ordered Zr0.5Ti0.5FeIrAl in P-4m2 / HSE12 / calculated smallest direct gap: 2.170 eV
CaLa2HfO6 in R-3 / MACE-MPA-0 (machine-learned potential) / volume: 15.1 Å³/atom
Hf2FeIn in P4/mmm / DFT (PBEsol) / volume: 18.0 Å³/atom
ordered Zn2Sn0.5Si0.5O4 in P3m1 / SevenNet-l3i5+D3(BJ) (machine-learned potential) / formation energy: -1.63 eV/atom
La5Ga2Sn in I4/mcm / PET-OMat-S (machine-learned potential) (remark: without LO-TO splitting) / highest zone-center phonon: 139 cm-1
ordered Mg0.125Zn0.875O in P3m1 / MACE-MPA-0 (machine-learned potential) / formation energy: -1.72 eV/atom
davemaoite (CaSiO3) in Pm-3m, -1.5% axial strain in the [001] direction / WC / volume: 9.0 Å³/atom [experiment: unstrained CaSiO3 (P-1): volume = 12.18 Å³/atom (diffraction)]
Bi2Si3O9 in P6_3/m, at p = 4 GPa / GW (G0W0@HSE06) / calculated band gap: 5.96 eV